{"compound": "orthorhombic PtCu₃Al intermetallic", "space_group": "Imm2", "method": "PBEsol+SOC", "density of states within about 0.2 eV of the Fermi level [states/eV per atom]": 0.312}
{"compound": "RbAg2TlSe2", "space_group": "P-3m1", "method": "GAM", "volume [Å³ per atom]": 31.7}
{"compound": "triclinic C₇H₃ClN₂O₂", "space_group": "P1̄", "system": "4.5 GPa", "method": "r2SCAN+D3(BJ)", "lattice constant a [Å]": 6.731, "lattice constant b [Å]": 6.712, "lattice constant c [Å]": 7.416, "density [g/cm³]": 2.019, "mean distance to the nearest neighbour [Å]": 1.219, "shortest distance from H to its first shell of neighbours [Å]": 1.076, "lab value": "C7H3ClN2O2 (P-1): a = 7.226, b = 7.761, c = 7.797 Å (single crystal, 294 K, single-crystal X-ray diffraction, on the paper's own axes)"}
{"compound": "tetragonal manganese cobalt indium nitride Mn₂CoInN", "space_group": "P4/mmm", "method": "PBEsol+DMFT", "largest lasting moment of a d shell in the paramagnet [μB]": 2.157, "largest instantaneous moment of a d shell [μB]": 2.750}
{"compound": "orthorhombic Pd₄Mn₅ intermetallic", "space_group": "Immm", "method": "r2SCAN", "remark": "not the ground state; doubtful: it relaxed to a cell whose proportions differ from the given one's by over 8%", "magnetic moment [μB per atom]": 2.41}
{"compound": "CrAsSe", "space_group": "Pca21", "system": "spins up-down-up-down", "method": "HLE17", "largest spin moment on one atom [μB]": 3.459}
{"compound": "rhombohedral BaCoSe₂O₈", "space_group": "R3̄", "system": "↑↑↓", "method": "B1WC", "calculated band gap [eV]": 3.36}
{"compound": "tetragonal indium gallium nitride In₄GaN₅", "space_group": "I4̄", "method": "WC", "calculated band gap [eV]": 0.00, "lab value": "Ga0.2In0.8N (alloy, P63mc): band gap 0.98 eV (film, 10 K, photoluminescence)"}
{"compound": "monoclinic Co₂Mn₃ intermetallic", "space_group": "C2/m", "method": "PBEsol", "remark": "not the ground state; doubtful; without LO-TO splitting", "highest zone-center phonon [cm⁻¹]": 277}
{"compound": "CdBr2", "system": "sheet, +2% uniaxial strain in its plane, at right angles to a shortest lattice vector", "method": "PBEsol", "lowest optical phonon at the zone centre (negative if imaginary) [cm⁻¹]": 74.26}
{"compound": "rhombohedral Ti₂Al₃Ir₃ intermetallic", "space_group": "R3̄m", "method": "HSE06", "elastic constant C33 [GPa]": 395.5, "elastic constant C44 [GPa]": 95.17, "Poisson's ratio (Hill average)": 0.242, "longitudinal speed of sound in a polycrystal [km/s]": 5.782, "transverse speed of sound in a polycrystal [km/s]": 3.371, "elastic Debye temperature [K]": 454.6}
{"compound": "Au2AlBSe4", "space_group": "I-4", "method": "r2SCAN", "electron effective mass [electron masses]": 0.09}
{"compound": "tetragonal In₄PSb₃", "space_group": "I4̄2m", "method": "PET-OMAD-S (machine-learned potential)", "elastic constant C44 [GPa]": 28.43, "Poisson's ratio (Hill average)": 0.306, "Vickers hardness (empirical estimate) [GPa]": 3.173, "longitudinal speed of sound in a polycrystal [km/s]": 3.679, "transverse speed of sound in a polycrystal [km/s]": 1.946, "elastic Debye temperature [K]": 204.0}
{"compound": "rhombohedral zirconium diselenide (ZrSe₂)", "space_group": "R3̄m", "method": "HSE06+D3(BJ)", "calculated smallest direct gap [eV]": 1.854, "lab value": "ZrSe2 (P-3m1): smallest direct gap 1.61 eV"}
{"compound": "rhombohedral gallium carbide Ga₁₃C₂", "space_group": "R3̄m", "method": "PBEsol", "formation energy [eV per atom]": 0.21}
{"compound": "MoFe2B4", "space_group": "Immm", "system": "+2% biaxial strain in the (001) plane, other dimensions held", "method": "r2SCAN", "mean distance to the nearest neighbour [Å]": 1.968, "shortest distance from Mo to its first shell of neighbours [Å]": 2.365, "longest distance from Mo to its first shell of neighbours [Å]": 2.450}
{"compound": "orthorhombic zirconium iron hydride ZrFeH", "space_group": "Pmma", "method": "HISS", "magnetic moment [μB per atom]": 0.33}
{"compound": "tetragonal Ta₅Mn₄Co intermetallic", "space_group": "P4/mmm", "system": "16 GPa", "method": "WC", "density of states within about 0.2 eV of the Fermi level [states/eV per atom]": 0.399, "spin polarisation near the Fermi level [%]": 15.34, "largest spin moment on one atom [μB]": 1.171}
{"compound": "In5GaP4Sb2", "space_group": "Pmm2", "method": "PET-MAD-S 1.6 (machine-learned potential)", "lowest optical phonon at the zone centre (negative if imaginary) [cm⁻¹]": 31.70}
{"compound": "cubic LiRhNiGa intermetallic", "space_group": "F4̄3m", "method": "PET-OMat-S (machine-learned potential)", "bulk modulus [GPa]": 139}
{"compound": "As₄S₃Te₃", "system": "two-dimensional structure, ε_biax = +3% in plane", "method": "PBEsol", "remark": "doubtful", "ionization energy [eV]": 6.07}
{"compound": "trigonal V₂Mn intermetallic", "space_group": "P3̄m1", "method": "r2SCAN", "formation energy [eV per atom]": -0.10}
{"compound": "monoclinic FeCoPdNi intermetallic", "space_group": "P2/m", "system": "under biaxial strain of -0.5% in the (001) plane", "method": "LAK", "magnetic moment [μB per atom]": 1.47, "lab value": "unstrained Fe0.25Co0.25Ni0.25Pd0.25 (alloy, Fm-3m): saturation moment per atom 1.478 μB (magnetization isotherm at 50 K)"}
{"compound": "tetragonal Nb₅Mn₄Rh intermetallic", "space_group": "P4/mmm", "method": "PET-OMat-S (machine-learned potential)", "volume [Å³ per atom]": 14.8}